Calculated properties

| compound | symmetry | case | theory | remark | result | observed |
|---|---|---|---|---|---|---|
| Al2AsGaInSb3 | Amm2 | - | PET-MAD-S 1.6 (machine-learned potential) | - | softest optical mode frequency at q = 0 (negative if unstable) 30.72 cm⁻¹ | - |
| HfPt2Te6 | R-3 | - | HSE06+D3(BJ) | doubtful: it relaxed to a cell whose proportions differ from the given one's by over 8% | mean atomic volume 25.6 Å³ per atom | - |
| CoHf3Ru2 | P4/mmm | - | PET-OMat-S (machine-learned potential) | without LO-TO splitting | ω_max(Γ) 201 cm⁻¹ | - |
| Ir3Zn | P4/mmm | - | LDA | - | DOS within ~0.2 eV of E_F 0.689 states/eV per atom; average v_F 5.107 10⁵ m/s | - |
| SrMg | Pm-3m | - | MACE-MPA-0 (machine-learned potential) | - | mean atomic volume 36.7 Å³ per atom | - |
| CrCu3 | Pm-3m | - | r2SCAN | - | mean atomic volume 12.5 Å³ per atom | - |
| Mg3Se4Zn | P-43m | - | HSE06 | - | calculated direct gap E_g,dir 3.228 eV | - |
| NiRu3 | Pmm2 | - | PBEsol | - | intrinsic resistivity at 300 K 14.2 micro-ohm cm | - |
| LiPd5 | Cmmm | - | SevenNet-l3i5 (machine-learned potential) | - | ΔE_f -0.18 eV atom⁻¹ | - |
| Bi2KMg4Sb | P4/mmm | uniaxial strain ε = +1.6% along [001] | PET-OMAD-S (machine-learned potential) | - | mean atomic volume 30.8 Å³ per atom | - |
| HfCoP | P-62m | on the lattice of NbCoP | r2SCAN | doubtful | intrinsic resistivity at 300 K 116.4 micro-ohm cm | - |
| Ta2VCo2Cu | C2/m | - | HSE06 | - | softest optical mode frequency at q = 0 (negative if unstable) 71.00 cm⁻¹ | - |
| Ag3LiSe4Ti | P-43m | - | r2SCAN | - | static dielectric constant 13.2 | - |
| hexagonal diamond Si | P63/mmc | - | HSE06 | - | calculated energy band gap 0.96 eV | optical gap 1.2 eV (4H, single crystal) |
| NbSi4Ta | Cm | - | HSE06 | - | DOS within ~0.2 eV of E_F 0.483 states/eV per atom | - |
| MgAg2SiTe4 | I-4 | - | PBEsol | - | ΔE_f -0.22 eV atom⁻¹ | - |
| As4GeMg2Si | I-4 | - | LDA | doubtful | m_e* 0.10 m_e | - |
| AgIn5La | P4/mmm | - | HISS+SOC | - | calculated energy band gap 0.00 eV | - |
| CaH2 | Fm-3m | - | LDA | - | ΔE relative to Pnma 57.64 meV atom⁻¹ | - |
| Mg2SeTe | I-42d | 6 GPa | PBEsol | without LO-TO splitting | ω_max(Γ) 342 cm⁻¹ | - |
| HgPb4Se4Te | I4/m | - | LDA | - | calculated energy band gap 0.00 eV | - |
| CdLiNaO2 | C2/m | +1.5% isotropic strain within the (001) plane | HSE06 | - | softest optical mode frequency at q = 0 (negative if unstable) 52.50 cm⁻¹ | - |
| Cd2MgSrZn2 | P-3m1 | - | HSE03 | - | mean atomic volume 24.0 Å³ per atom | - |
| CuHfSn | P-6m2 | - | WC | - | DOS within ~0.2 eV of E_F 0.397 states/eV per atom | - |
| AgCl6LiPb2 | R3 | - | PBE0-1/3 | - | calculated energy band gap 6.05 eV | - |
| Hg6S4SeTe | P3m1 | - | r2SCAN | - | ρ 7.577 g/cm³; mean distance to the closest neighbouring atom 2.596 angstrom; length of lattice vector a 4.292 angstrom; lattice parameter c 21.13 angstrom; average Hg-site bond length (4 nearest neighbors) 2.637 angstrom | - |
| AgPd3 | C2/m | - | r2SCAN | - | mean atomic volume 15.4 Å³ per atom | - |
| As2Nb | C2/m | - | rev-vdW-DF2 | - | softest optical mode frequency at q = 0 (negative if unstable) 126.8 cm⁻¹ | - |
| RbK3Na2P2 | P3m1 | - | LDA | - | ΔE_f -0.33 eV atom⁻¹ | - |
| BaMgTe2 | P4/mmm | - | PBEsol | - | θ_D from the mean sound velocity 195.7 K | - |
| Cd5Se3Te2 | R3m | - | HSE06 | - | calculated direct gap E_g,dir 0.985 eV | CdSe0.6Te0.4 (hexagonal, P63mc): band gap 1.55 eV (film, optical absorption) |
| W3Te4 | P63/m | +1.5% uniaxial strain along [1-100] | r2SCAN | - | DOS within ~0.4 eV of E_F 0.567 states/eV per atom; strain energy per atom 0.992 meV atom⁻¹; tension-positive uniaxial stress 0.882 GPa | - |